With DFT (LDA), we obtain for an ultrathin sheet of Sb2AsPS8 an ionization potential of 5.86 eV. With GLLB-SC, we obtain for an ultrathin sheet of MoSe2 a calculated E_g of 1.99 eV. With PBE+U, we obtain for TiVO3 [R3c] a calculated E_g of 0.20 eV. Calculations on alpha-ThSi2-type SrSi2 ((110)-plane biaxial strain: +3%, cell clamped out of plane) with PET-OMat-S (machine-learned potential) yield a strain energy per atom of 18.05 meV atom⁻¹ and an average in-plane stress (tensile positive) of 3.925 GPa. With DFT (r2SCAN), we obtain for AgSn3 [Pm-3m] (+4.5% shear deformation between [001] and [110]) a Fermi-surface average of v_F of 8.528 10⁵ m/s and a shear stress of 0.749 GPa. Calculations on Nb3Ni2Al7 [Fmmm] with r2SCAN+rVV10 (remark: doubtful: it includes the strain energy of another functional's geometry) yield a formation enthalpy of -0.24 eV/atom. Calculations on T′-phase Nd2CuO4 with DFT-PBE yield a volume of 13.4 A^3/atom. As measured, it has a volume of 13.45 Å³/atom (20 K, diffraction). Calculations on Er3Mn4Si4 [Immm] with DFT-PBE yield a formation enthalpy of -0.52 eV/atom. Calculations on Al2B2N3Sb [Pmm2] with PBE+D3(BJ) yield a volume of 13.6 A^3/atom. Calculations on RuTiSn [P63/mmc] with DFT-PBE yield a theoretical density of 8.774 g/cm3, an average nearest-neighbor distance of 2.692 Å, a lattice constant a of 4.606 Å, a c lattice constant of 5.515 Å and a ⟨d_NN⟩ (Ru site, 11-fold coordination) of 2.860 Å. Calculations on WMo3SeTe7 [P3m1] ((0001)-plane biaxial strain: +1.5%, cell clamped out of plane) with r2SCAN+rVV10 yield a CBM effective mass of 0.46 m_e. Calculations on ZnTe with DFT-PBE (remark: without LO-TO splitting) yield an ω_max(Γ) of 173 cm-1. Measurements on ZnTe (F-43m) find a highest zone-centre phonon of 177 cm⁻¹ (zinc blende, single crystal, 300 K, off-resonance Raman). Calculations on KLaZr2O6 [I-42m] ((001)-plane biaxial strain: +1.6%, cell clamped out of plane) with DFT-PBE (remark: doubtful) yield a CBM effective mass of 1.59 m_e. With PET-MAD-S 1.6+D3(BJ) (machine-learned potential), we obtain for HfPtSe4 [P2/m] (-3.6% biaxial strain parallel to (100)) a volume of 22.3 A^3/atom. With HSE06@PBE, we obtain for Zn2Ga3AlO8 [R-3m] (-0.75% biaxial strain parallel to (0001)) a calculated E_g of 4.69 eV. Calculations on ErNbMo4 [F-43m] with DFT-PBEsol yield a total magnetic moment per atom of 0.44 Bohr magnetons per atom. With rigid-ion Morse (force field), we obtain for Ti2SiGeO8 [Immm] ((001)-plane biaxial strain: +1.5%, cell clamped out of plane) a strain energy per atom of 9.007 meV atom⁻¹ and an average in-plane stress (tensile positive) of 9.613 GPa. With DFT-PBEsol, we obtain for Ir2Pd [I4/mmm] ((001)-plane biaxial strain: +1.6%, cell clamped out of plane) an average nearest-neighbor distance of 2.689 Å, a smallest first-neighbour distance of palladium of 2.764 Å and a maximum first-shell Pd–neighbour separation r_max of 2.791 Å. Calculations on an ultrathin sheet of Cd2SSe with PBE0@PBE yield a calculated E_g of 1.62 eV. With DFT-PBEsol, we obtain for A-type Sc2O3 (under uniaxial strain of +3.6% in the [11-20] direction) a volume of 10.9 A^3/atom. Experiment gives unstrained Sc2O3 (Ia-3) a volume of 11.89 Å³/atom (296 K, diffraction). With DFT-PBEsol, we obtain for Li2TaNbO6 [R3] (at 4 GPa) a volume of 10.2 A^3/atom. Calculations on ZrW3S8 [Pmm2] with PET-OMAD-S (machine-learned potential) (remark: doubtful: it includes the strain energy of another functional's geometry) yield a formation enthalpy of -0.97 eV/atom. With PET-MAD-S 1.6 (machine-learned potential), we obtain for ZrTa3Si2 [Pmc21] a bulk elastic modulus of 162 GPa. Calculations on Mo3Ir3Ge2Si [P-6] with DFT-PBEsol yield a formation enthalpy of -0.25 eV/atom. With DFT-PBEsol, we obtain for Zr4Al3C6 [P63/mmc] (-3% uniaxial strain along [0001]) a D(E) averaged from about 0.4 eV below to about 0.4 eV above E_F of 0.095 states/eV per atom, a strain energy per atom of 12.30 meV atom⁻¹ and a uniaxial stress σ (positive in tension) of -10.72 GPa. Calculations on Ga2AlInO6 [R3] with MACE-MPA-0 (machine-learned potential) yield an elastic modulus C44 of 74.01 GPa, a Hill-averaged Poisson ratio of 0.302, a polycrystalline longitudinal sound velocity of 6.984 km s⁻¹, an aggregate shear-wave velocity V_S of 3.718 km s⁻¹ and a θ_D from the mean sound velocity of 567.5 K. Calculations on CoPtGeSi [Pmn21] with DFT (r2SCAN) yield a D(E) averaged from about 0.2 eV below to about 0.2 eV above E_F of 0.175 states/eV per atom. With MS2, we obtain for SnSiGe2O8 [P-1] (+0.5% biaxial strain in the (001) plane) a direction-averaged hole mass m_h (harmonic mean) of 1.382 m_e, a strain energy per atom of 0.618 meV atom⁻¹ and an average in-plane stress (tensile positive) of 2.070 GPa. With DFT-PBEsol, we obtain for BaH2 [Pnma] (+2.4% uniaxial strain along [100]) a maximum first-shell Ba–neighbour separation r_max of 2.936 Å and a ⟨ε_⊥⟩ of -0.510 %. Calculations on Ba6AgIn [P-6m2] (under 0.5 GPa pressure) with MACE-MPA-0 (machine-learned potential) yield a volume of 43.9 A^3/atom. Calculations on Ni6GaSi [P4/mmm] (under uniaxial strain of +2% in the [110] direction) with DFT (LDA) yield a lattice constant a of 3.499 Å, a c lattice constant of 6.828 Å, a theoretical density of 8.938 g/cm3, an average nearest-neighbor distance of 2.419 Å, a smallest first-neighbour distance of gallium of 2.451 Å and a maximum first-shell Ga–neighbour separation r_max of 2.498 Å. With DFT-PBE, we obtain for Y2Sc4InN7 [R3m] (+2% biaxial strain parallel to (11-20)) (remark: doubtful: the gap is so narrow that the bands may be inverted) a direction-averaged hole mass m_h (harmonic mean) of 0.423 m_e.